Formula  Symmetry  Case  Theory  Result  measured
Na$_{2}$H$_{2}$F$_{3}$(HF$_{2}$)  Cm  -  HSE  computed minimum direct band gap 9.14 eV; density 2.02 g/cm^3; energy above the convex hull of competing phases 17 meV/atom  -
Pb$_{2}$HfTiO$_{6}$  P4mm  -  r2SCANh  net magnetization 0.00 μB/atom  -
BaSiF$_{6}$ (barium silicofluoride)  R-3  gap: HSE06  the Bethe-Salpeter equation (on r2SCAN's bands, from HSE06's gap)  optical gap (first bright exciton, based on the HSE06 fundamental gap) 9.37 eV  -
Sn$_{2}$P$_{2}$Se$_{6}$ (tin hexaselenohypodiphosphate)  P2$_{1}$/c  -  r2SCAN+rVV10  formation energy per atom -0.29 eV atom⁻¹  -
B1 silver monochloride  -  -  an optimally tuned hybrid (PBE-based)  short-range HFX fraction α$_{SR}$ (tuned) 40.0 %; Wannier function spread (tuning orbital) 0.75 Å²  -
SrLaO$_{2}$Cl  Cmcm  -  r2SCAN+rVV10  density 4.60 g/cm^3; energy above the convex hull of competing phases 90 meV/atom; E$_{coh}$ 5.92 eV atom⁻¹  -
CsPS$_{3}$  Immm  -  r²SCAN  computed energy band gap 2.22 eV  -
Sc$_{2}$TcO$_{5}$  C2/c  -  r²SCAN  formation energy per atom -3.00 eV atom⁻¹  -
Li$_{4}$CaZnFe$_{4}$O$_{10}$  P1  -  r²SCAN  density 3.71 g/cm^3; energy above the convex hull of competing phases 20 meV/atom; E$_{coh}$ 4.84 eV atom⁻¹  -
MgMn$_{4}$Se$_{5}$  I-4  -  HSE  computed energy band gap 3.38 eV  -
MnCl$_{3}$ (manganic chloride)  R-3c  -  r2SCAN+U  net magnetization 1.00 μB/atom  -
K$_{3}$TiCl$_{6}$  P2$_{1}$/c  -  r2SCAN+U+rVV10  mean atomic volume 26.6 Å³/atom  -
NiGa$_{2}$S$_{4}$ (nickel thiogallate)  P-3m1  -  HSE  computed energy band gap 2.13 eV  optical gap 1.5 eV (trigonal layered, single crystal, reflectance with Kramers-Kronig analysis)
KLaCo$_{4}$P$_{4}$  P4/mmm  -  GGA-PBEsol  mean atomic volume 16.2 Å³/atom  -
LiAlSi  F-43m  -  r²SCAN  formation energy per atom -0.10 eV atom⁻¹  -
VOs$_{2}$  P-6  -  r²SCAN  mean atomic volume 13.9 Å³/atom  -
Sr2CuOsO6  I4/m  -  r²SCAN  mean atomic volume 12.3 Å³/atom  -
YFeN2  P4/nmm  -  r²SCAN  formation energy per atom -0.82 eV atom⁻¹  -
EuGaBS$_{4}$  Ama2  -  r2SCAN+U, with Eu²⁺ and U = 5 eV  r2SCAN+U energy of the lowest unoccupied 4f state 10.8 eV; position of the highest occupied 4f level (r2SCAN+U) 0.3 eV  -
Sr$_{2}$MnGaO$_{5}$  P4/nmm  double counting: following, kelvin: 600  PBEsol+DMFT at 600 K  relative DMFT spectral weight of the magnetic ions at the poorer gap edge (taken as 0 for no gap or a gap set by a wide band) 58 %; mean persistent Mn moment (DMFT) 3.9 μ_B  -
Be$_{3}$SiB$_{2}$  I-42d  -  r2SCAN+rVV10  formation energy per atom -0.06 eV atom⁻¹  -
K$_{2}$Cr$_{4}$O$_{13}$ (potassium tetrachromate)  C2  -  r²SCAN  mean atomic volume 17.6 Å³/atom  K2Cr4O13 (Pc): volume 15.71 Å³/atom (173 K, diffraction)
K$_{3}$ReH$_{6}$  Fm-3m  -  r2SCAN+rVV10  maximum local moment m$_{max}$ 0.68 μ_B; volume magnetization μ$_{0M}$ 0.00 T; energy by which FM order is favored over the best competing order -126 meV per magnetic atom  -
CrBO3  R-3c  -  HSE  HSE06 band gap reduction on ferromagnetic spin alignment 0.26 eV; FM-state bandgap (HSE06) 4.24 eV  -